Simulation summary

According to WC, BiMn2Na3O6 in #5 ((001)-plane biaxial strain: +2.25%) has a me* of 1.49 mₑ.

According to r2SCAN, chalcopyrite ZnGeAs2 in #122 (under uniaxial strain of +2.4% in the [100] direction) has a volume per atom of 22.8 Å^3/atom. Measurements on unstrained ZnGeAs2 (I-42d) find a volume of 22.40 Å³/atom (diffraction).

At the HSE06 level, Mo4WAl in C2/m (+2% biaxial strain in the (001) plane, other dimensions held) shows a theoretical band gap of 0.00 eV.

According to HSE06, TlIn2RbSe4 in #187 has a density of 6.193 g/cm3, a ⟨dNN⟩ of 2.930 Å, a cell length a of 4.068 Å, a unit-cell edge length c of 15.63 Å and an average In-site bond length (6 nearest neighbors) of 2.786 Å.

According to LDA, NiS2 in #186 (under uniaxial strain of -1.2% in the [11-20] direction) has a density of states N(E) averaged over approximately EF ± 0.2 eV of 0.372 states/eV per atom.

According to PBEsol+SOC, WFeS2Se2 in #12 has a net magnetic moment μ of 0.40 Bohr magnetons per atom.

According to PBEsol, CsRbPtH4 in I-4m2 (remark: without LO-TO splitting) has a highest Γ-point phonon frequency of 2050 1/cm.

According to MACE-MPA-0 (machine-learned potential), cubic antiperovskite Sr3SiO in #221 (remark: without LO-TO splitting) has a highest Γ-point phonon frequency of 250 1/cm.

At the PBEsol level, TlLi2AsI6 in #148 shows a c13 of 7.28 GPa, a c33 of 15.61 GPa, a c44 of 7.40 GPa, a polycrystalline Poisson's ratio ν (Hill average) of 0.245, a longitudinal sound velocity vl (polycrystalline) of 2.211 km s⁻¹ and an isotropic aggregate VS of 1.284 km s⁻¹.

According to PBEsol, CsRbMgH4 in Cmcm has a density of 3.263 g/cm3, a ⟨dNN⟩ of 2.272 Å, a cell length a of 5.921 Å, a unit-cell parameter b of 14.35 Å, a unit-cell edge length c of 5.912 Å and an average Mg-site bond length (6 nearest neighbors) of 2.048 Å.

At the PBEsol level, CoPt4 in I4/mmm (no spin) shows a density of states N(E) averaged over approximately EF ± 0.4 eV of 1.730 states/eV per atom.

According to r2SCAN, TaTiO4 in #119 ((001) biaxial strain, ε∥ = +1.6%, ε⊥ = 0) has a density of states N(E) averaged over approximately EF ± 0.2 eV of 0.308 states/eV per atom, a degree of spin polarisation around EF of 77.88 %, a highest spin moment of any atom of 0.697 μ_B, a strain-induced change in total energy of 8.682 meV per atom and an average in-plane normal stress (+ tensile, − compressive) of 7.250 GPa.

According to r2SCAN, ordered NbMo2.5W2.5 in #13 ((001)-plane biaxial strain: +0.5%) has a volume per atom of 16.2 Å^3/atom.

According to PET-OMat-S (machine-learned potential), Zn8Ag3 in #12 has an arithmetic mean of the Voigt and Reuss shear moduli of 13.34 GPa, a polycrystalline Young's modulus (Hill) of 37.87 GPa, a polycrystalline Poisson's ratio ν (Hill average) of 0.420, a longitudinal sound velocity vl (polycrystalline) of 3.438 km s⁻¹, an isotropic aggregate VS of 1.278 km s⁻¹ and an elastic-constant Debye temperature TD of 172.6 K.

According to r2SCAN, Al3PtTi2 in #194 ((0001)-plane biaxial strain: +1%) (remark: doubtful) has a net magnetic moment μ of 0.46 Bohr magnetons per atom.

According to LDA, Nb2Cu in P63/mmc (at 20 GPa) has a volume per atom of 14.2 Å^3/atom.